Simulation summary

Formula; Space group; System; Method; Remark; Result; expt.
RhNiSi3Ge; Pm; -; PBEsol; -; energy of formation -0.4 eV per atom; -
Sr2SnO4; Cmce; Sn-site Sc (Sc_Sn), doped with 16.7% scandium; HSE06; -; "theoretical widest gap near the Fermi level 4.031 eV; theoretical gap between filled and empty levels 0.709 eV; net spin moment of the cell 1 μB; largest spin moment on one atom 0.392 μB"; undoped Sr2SnO4 (Cmce): optical gap = 4.6 eV (roughly, at an unstated temperature, by optical absorption)
MgLa14Bi; P4/mmm; neutral interstitial La (La_i), 32-atom supercell; LDA; -; density of states within about 0.4 eV of the Fermi level 1.396 states/eV per atom; -
Zr2Pd9Ge; P4/mmm; Nb substituting for Zr, 1 in 4; AM05; doubtful: the average over energy may be far from the value at the Fermi level itself, and can even change the other way; density of states within about 0.4 eV of the Fermi level 0.364 states/eV per atom; -
(001) In2S2Se surface; C2/c; 14.9 Å thick; HSE06; -; ionization potential 7.0 eV; -
Sr3TiRuO7; I4mm; neutral vacancy on the Sr sublattice (V_Sr) (site 1 of 3), 48-atom supercell; HSE06; -; "density of states within about 0.4 eV of the Fermi level 0.048 states/eV per atom; spin polarisation near the Fermi level -91.81 %; net spin moment of the cell 10 μB; largest spin moment on one atom 1.633 μB"; -
Pt7Ni; Fm-3m; Ni-site Fe (Fe_Ni), 1-in-4 replacement; r2SCAN+rVV10; doubtful; substitution energy -1.1 eV; -
Fe2NiPt4In; Fmmm; -; r²SCAN; -; energy of formation -0.3 eV per atom; -